| Crystal | Symmetry | Case | Method | Remark | Computed bandgap [eV] | experimental value |
|---|---|---|---|---|---|---|
| Ni<sub>6</sub>Fe<sub>4</sub>CoPt | P1, No. 1 | - | r²SCAN | - | 0.00 | - |
| La<sub>5</sub>NO<sub>2</sub>Se<sub>2</sub>S<sub>2</sub> | C2/m, No. 12 | - | HSE06 | - | 2.28 | - |
| TiCl<sub>2</sub> | Fmm2, No. 42 | 2D sheet, 3 layers thick | HSE06+D3 | - | 1.36 | - |
| LaPdBi2 | P4/nmm | (100) surface, 9.3 Å film | HSE06 | - | 0.00 | - |
| AgZn<sub>2</sub>BO<sub>4</sub> (100) surface | I-42m, No. 121 | 9.5 Å thick film | r²SCAN | - | 1.07 | - |
| Sr<sub>2</sub>RhAuC | P4/mmm, No. 123 | - | HSE06 | - | 0.00 | - |
| CaV<sub>2</sub>Ga<sub>4</sub> (101) surface | I4/mmm, No. 139 | 12.1 Å thick film | r²SCAN | - | 0.00 | - |
| CuIn<sub>3</sub> (010) surface | P2<sub>1</sub>/m, No. 11 | 15.8 Å thick film | HSE06 | - | 0.00 | - |
| TiSe2 | P-3c1 | sheet, 2 layers | HSE06+D3(BJ) | doubtful | 0.29 | TiSe2 (P-3c1): band gap = 0.15 eV (film, 1 layer, 10 K, ARPES) |
| Pt<sub>2</sub>Ni<sub>5</sub>Ga<sub>2</sub> (110) surface | C2/m, No. 12 | 13.5 Å thick film | BEEF-vdW | - | 0.00 | - |
| LaNbO<sub>4</sub> (010) surface | Cmc2<sub>1</sub>, No. 36 | 14.6 Å thick film | r2SCAN+D3(BJ) | - | 3.30 | bulk LaNbO4 (monoclinic fergusonite, C2/c): band gap = 4.35 eV (powder, UV-vis diffuse reflectance) |
| YInAl2 | P4/mmm | - | LDA | - | 0.00 | - |
| CaPdBi (100) surface | Pnma, No. 62 | 7.4 Å thick film | HSE06 | - | 0.00 | - |
| SrAl (11-20) surface | R-3m, No. 166 | 11.2 Å thick film | HSE03 | - | 0.00 | - |
| V<sub>9</sub>W | P2<sub>1</sub>/m, No. 11 | - | WC | - | 0.00 | - |
| Cs<sub>7</sub>NaTe<sub>8</sub> | Cm, No. 8 | - | evGW0@PBEsol | - | 2.28 | - |